crystal & space group & system & lab value & theory & remark & result \\
\hline
Zn$_{7}$S$_{5}$Se$_{2}$ & R3m & - & - & Stillinger-Weber (force field) & without LO-TO splitting & highest optical phonon frequency at Γ 466 1/cm \\
GeSi$_{3}$O$_{8}$ & C2/m & 6 GPa & - & GW (G0W0@PBE) & - & calculated electronic band gap 6.94 eV \\
SrLa & Cmmm & - & - & AM05 & - & enthalpy of formation 0.12 eV atom⁻¹ \\
antifluorite dicalcium germanide & - & - & - & PBEsol & - & arithmetic mean of the Voigt and Reuss shear moduli 24.87 GPa; modulus of elasticity (Hill average) 61.06 GPa; second-order elastic constant C$_{11}$ 83.19 GPa; second-order elastic constant C$_{12}$ 14.47 GPa; second-order elastic constant C$_{44}$ 19.99 GPa \\
6H-silicon carbide & P6$_{3}$mc & initial space group P63mc & volume = 10.36 Å³/atom (6-layer polytype, diffraction) & PBE & - & average volume per atom 10.5 A^3/atom \\
As2FeAlO6 & Pmm2 & - & - & vdW-DF-C09 & - & largest on-site spin moment 3.833 μB \\
KCuH$_{3}$ & I4/mcm & - & - & PBEsol & doubtful: the cells may differ in a second way, such as a distortion that only some of them made, so their differences needn't come from the stated change; without LO-TO splitting & highest optical phonon frequency at Γ 1491 1/cm \\
AgCuCl2 & R-3m & at 4 GPa & - & r2SCAN & - & calculated direct band gap 0.809 eV \\